Calculated properties

## 4H-lead(II) iodide [P6_3mc]
optB86b-vdW results
atomic volume: 42.3 Å³/atom
experiment: volume = 41.84 Å³/atom (diffraction)

## Ba3Sc4O9 [R-3c]
r2SCAN results
atomic volume: 14.4 Å³/atom

## YSc(BO3)2 [R-3]
HSE06 results
atomic volume: 10.9 Å³/atom

## Ta5W11 [Pm]
r2SCAN results
atomic volume: 16.4 Å³/atom

## CdHg2S4Zn [I-4]
r²SCAN+rVV10 results
density: 6.19 g/cc
ΔE vs. competing phases: 28 meV atom⁻¹
cohesive energy (E_coh): 2.63 eV per atom

## Ca2FeIrO6 [P21/c]
r2SCAN results
density: 6.23 g/cc
ΔE vs. competing phases: 6 meV atom⁻¹
cohesive energy (E_coh): 5.39 eV per atom

## C2In2Nb3Ta [P3m1]
r2SCAN results
width of the energy window where the principal components of Re ε differ in sign: 0.00 eV
C*: 5
L*: 73.8
a* value: 2
CIELAB b*: -4
minimum ħω_p over polarizations: 3.10 eV

## Cd2Ti3O8 [P63mc]
r²SCANh, of the electrons alone, at long wavelengths results
linear birefringence: 0.304
refr. index: 2.179

## Ni4P2Ti [P4_2/mnm]
r2SCAN results
atomic volume: 11.5 Å³/atom

## O6SbTiTl(2-1-12) slab [P312]
r²SCAN+U+rVV10 results
γ_surf: 1.23 J/m2

## Al3ErGe3 [R-3]
HSE06 results
remark: without scattering by electrons; metallic, and in good metals electrons carry most of the heat; the lattice part leaves out scattering by electrons, so may be too high
phonon thermal conductivity along a at room temperature from the BTE with HSE06 force constants: 4.62 W/(m K)
lattice thermal conductivity along the b axis at room temperature from the Boltzmann transport equation with HSE06: 4.62 W/(m K)
c-axis lattice thermal conductivity at room temperature from the Boltzmann transport equation with HSE06: 3.92 W/(m K)
average isotopically pure lattice thermal conductivity at room temperature (BTE, HSE06): 4.46 W/(m K)
lattice thermal conductivity (LTC) along the highest-LTC direction, HSE06-BTE, 300 K: 4.62 W/(m K)

## BaMg2Si2 [I4/mmm]
r2SCAN results
electrical resistivity of a square nanowire 8 nm wide at room temperature (r2SCAN, with any SOC correction): 119.5 μΩ-cm
r2SCAN Drude scattering time τ of electrons at room temperature, including any SOC correction: 19.7 fs
phonon-limited resistivity at 77 K from the Ziman formula (r2SCAN, including any spin-orbit correction): 8.91 μΩ-cm
ħω_p (r2SCAN, incl. any SOC correction): 1.96 eV
(1/ρ)(dρ/dT) of the phonon-limited resistivity at room temperature in r2SCAN with any SOC correction: 0.373 % per K
ρ_max/ρ_min over crystal directions: 1.37

## SSi2 [Cmcm]
r²SCAN+D4 results
shear modulus G: 28 GPa
modulus of elasticity: 67 GPa

## Al2N2O3SiSr [P2_12_12_1]
r²SCANh results
computed minimum direct band gap: 5.24 eV
density: 3.65 g/cc
ΔE vs. competing phases: 3 meV atom⁻¹
experiment: density = 3.701 g/cm³ (orthorhombic, calculated from lattice parameters)

## monoclinic digallium triselenide, temperature: 300
HSE06 results
c-axis lattice thermal conductivity at room temperature from the Boltzmann transport equation with HSE06: 6.03 W/(m K)
experiment: Ga2Se3 (defect zinc blende, F-43m): thermal conductivity = 0.51 W/(m K) (lattice part)

## Li2TaN2F [P-3m1]
optB86b-vdW results
computed energy band gap: 1.44 eV